PtC6N4H12Cl2 (P-1): theory against experiment

Volume
- calculated, r²SCAN+rVV10: 10.64 Å³/atom
- experiment: 11.15 Å³/atom (100 K, diffraction)